| Formula | Space group | Theory | Enthalpy of formation [eV per atom] | experiment |
|---|---|---|---|---|
| cubic Nb₁₂Ge₃Sb | Fm3̄, No. 202 | DFT (r2SCAN) | -0.34 | - |
| orthorhombic Ca₄Pd₃H₉ | Immm, No. 71 | r²SCAN+rVV10 | -0.62 | - |
| CsCl-type CaTl | - | DFT-PBEsol | -0.50 | formation enthalpy -39 kcal/mol (CsCl type, 298 K) |
| tetragonal BaRuP | P4/nmm, No. 129 | optB86b-vdW | -0.87 | - |
| trigonal Li₅AgBr₆ | P3m1, No. 156 | r²SCAN+rVV10 | -1.49 | - |
| cubic ZnIn₂S₄ | - | r²SCAN+rVV10 | -0.84 | - |
| cubic NbRu₃B | Pm3̄m, No. 221 | DFT (r2SCAN) | -0.29 | - |
| SrMgSn2O6 | P-31m | hybrid DFT (HSE06) | -2.16 | - |
| tetragonal LaAuBi₂ | P4/nmm, No. 129 | DFT (r2SCAN) | -0.72 | - |
| orthorhombic LiMgSCl | Pmc2₁, No. 26 | DFT (r2SCAN) | -1.83 | - |
| Na3TbHg2Pb2 | Fmm2 | DFT (r2SCAN) | -0.37 | - |
| cubic Hg₄B₆O₁₃ | I4̄3m, No. 217 | DFT (r2SCAN) | -1.77 | - |
| orthorhombic LiAu₃O₂ | Ibam, No. 72 | hybrid DFT (HSE06) | -0.37 | - |
| tetragonal RbReO₄ | I4̄2m, No. 121 | DFT (r2SCAN) | -1.98 | RbReO4 (I41/a): formation enthalpy -256.9 kcal/mol, or -1.857 eV/atom (298 K) |
| cubic ZrB₁₂ | Fm3̄m, No. 225 | DFT (r2SCAN) | -0.23 | - |
| trigonal Hf₂NH | P3m1, No. 156 | DFT (r2SCAN) | -1.25 | - |
| rhombohedral Al₄C₃ | R3̄m, No. 166 | DFT (r2SCAN) | -0.22 | formation enthalpy -207 kJ/mol (at 298 K, by solution calorimetry) |
| tetragonal Ca₂AgH₆ | I4/mmm, No. 139 | DFT (r2SCAN) | -0.34 | - |
| tetragonal SrRhBi₃ | I4mm, No. 107 | DFT (r2SCAN) | -0.39 | - |
| tetragonal Li₂NiAsH | P4/mmm, No. 123 | DFT (r2SCAN) | -0.40 | - |
| rhombohedral Ti₂BC | R3̄m, No. 166 | DFT (r2SCAN) | -0.94 | - |
| Th3Ge3BH2 | P-62m | DFT (r2SCAN) | -0.65 | - |
| Se | C2/m | rev-vdW-DF2 | 0.05 | Se (amorphous): formation enthalpy 5 kJ/mol (relative to trigonal Se) |
| hexagonal Re₂PtC | P6̄m2, No. 187 | DFT (r2SCAN) | 0.05 | - |